Q: What does DFT-PBEsol give for In$_{2}$Ga$_{3}$As$_{2}$Sb$_{3}$ (Imm2)?
A: The elastic Debye temperature is 241.4 K.

Q: What does DFT-HSE06 give for Na substituting for Lu in M'-LuTaO4 (P2/c) (1 in 4)?
A: The theoretical widest gap near the Fermi level is 3.587 eV, the theoretical gap between filled and empty levels is 0.000 eV, the net spin moment of the cell is 2 μB and the largest spin moment on one atom is 0.453 μB.

Q: What does DFT-r2SCAN give for Ge substituting for C in trigonal silver fulminate (AgNCO) (R$\bar{3}$) (sublattice concentration 1/6)?
A: The lattice constant c is 5.623 Å, the mean distance from the doped site to its nearest neighbour is 1.773 Å and the change in volume per atom is -0.572 %.

Q: What does DFT-PBEsol give for the (11$\bar{2}$0) surface plane of TaRuGe (P$\bar{6}$m2) (d$_{slab}$ = 10.6 Å)?
A: The work function is 4.63 eV.

Experiment gives Bi2Te2Se (alloy, R-3m) a bulk modulus of 38.3 GPa (synchrotron powder diffraction).
Q: What does r2SCAN+D3(BJ) give for Bi2Te2Se (C2/m)?
A: The bulk modulus is 30 GPa.

Q: What does DFT-r2SCAN give for the (110) surface plane of Nb$_{5}$WMn$_{4}$ (P4/mmm) (d$_{slab}$ = 6.5 Å) (remark: doubtful: the cells may be in different spin or electronic states, so their differences needn't come from the stated change)?
A: The surface energy is 2.23 J/m2.

Task: estimate the EV93 result for the (101) surface plane of IrO$_{2}$ (P4$_{2}$/mnm) (d$_{slab}$ = 10.3 Å).
Answer: density of states within about 0.2 eV of the Fermi level 0.538 states/eV per atom

Q: What does N12 give for the (101) surface plane of V$_{8}$Mo (I4/mmm) (d$_{slab}$ = 8.5 Å)?
A: The density of states within about 0.2 eV of the Fermi level is 1.512 states/eV per atom.

Q: What does AM05 give for the (11-20) surface of CsGaBiH (P3m1) (6.8 Å film)?
A: The ionization energy is 3.28 eV.

Q: What does DFT (LDA) give for the (10$\bar{1}$0) surface plane of LiInSe$_{2}$ (R$\bar{3}$m) (d$_{slab}$ = 5.6 Å)?
A: The electron affinity is 4.41 eV.

Task: estimate the EAM (force field) result for the (100) surface plane of ZrTiAg (I4mm) (d$_{slab}$ = 9.3 Å).
Answer: surface energy 1.46 J/m2

Task: estimate the DFT-r2SCAN result for Zr substituting for Ti in Ti$_{2}$Nb$_{2}$GaC$_{3}$ (P6$_{3}$/mmc) (doped with 25% zirconium).
Answer: density of states within about 0.4 eV of the Fermi level 0.424 states/eV per atom

Q: What does r2SCAN+SOC give for the (100) surface plane of BaMgAg (P4/nmm) (d$_{slab}$ = 4.7 Å)?
A: The work function is 2.19 eV.

Q: What does DFT-r2SCAN give for HfZr5Ru4 (P4/mmm)?
A: The density of states within about 0.4 eV of the Fermi level is 0.551 states/eV per atom.

Task: estimate the N12 result for Cd substituting for Sn in RhSn2 (I4/mcm) (1 in 16).
Answer: density of states within about 0.4 eV of the Fermi level 0.440 states/eV per atom

Q: What does LAK give for RbKGe$_{2}$H$_{6}$ (Pm)?
A: The volume is 18.0 Å³/atom.